Computed values

crystal; symmetry; system; method; remark; EA [eV]; lab value
demicheleite-(I) (bismuth sulfoiodide); -; (010) face, film thickness 8.4 Å; BLYP; -; 3.54; BiSI (Pnma): electron affinity 4.3 eV (film, nanostructure, UPS ionisation energy minus optical gap)
stishovite (silica); P42/mnm, No. 136; (100) face, film thickness 10.6 Å; PBE+D3; -; 3.96; SiO2 (phase not stated): electron affinity 0.9 eV
In5GaTe6; -; 2D slab; PBE+rVV10L; -; 3.84; -
ordered PbS0.5Se0.5; R-3m, No. 166; (11-20) face, film thickness 4.3 Å; DFT (PBE); -; 3.14; -
LuF3; P-3m1; (10-10) surface, 6.7 Å film; revPBE; -; 1.40; -
KScSTe; R3m, No. 160; (11-20) face, film thickness 6.1 Å; DFT (PBE); -; 3.17; -
ordered Sb2S0.5Se2.5; -; 2D slab; DFT (PBEsol); -; 4.93; -
ordered SrZr0.5Ti0.5O3; I4/m, No. 87; (100) face, film thickness 8.5 Å; vdW-DF-C09; -; 3.01; -
ordered CsCl0.2Br0.8; I4/m, No. 87; (100) face, film thickness 5.6 Å; DFT (PBEsol); -; 1.32; -
Al2SeS; -; Br substituting for Se in a sheet, 1 in 9; HSE06 hybrid DFT; doubtful; 3.78; -
AgTcO4; I41/a; (001) surface, 11.1 Å film; DFT-LDA; -; 6.06; -
ordered Sn0.2Ge0.8S0.2Te0.8; Cm, No. 8; (010) face, film thickness 6.3 Å; WC; -; 4.27; -
ordered CdS0.5Se0.5; P3m1, No. 156; (11-20) face, film thickness 6.4 Å; PBEsol+D3(BJ); -; 4.16; -
monoclinic gallium(III) sulfide; -; (010) face, film thickness 6.6 Å; HSE06@PBE; -; 3.84; -
Ga3Al2NP4; R3m, No. 160; (11-20) face, film thickness 5.6 Å; DFT (PBE); -; 4.82; -
diamond-cubic Ge; Fd-3m; (111) surface, 13.3 Å film, hydrogen-capped; DFT (PBE); -; 4.19; -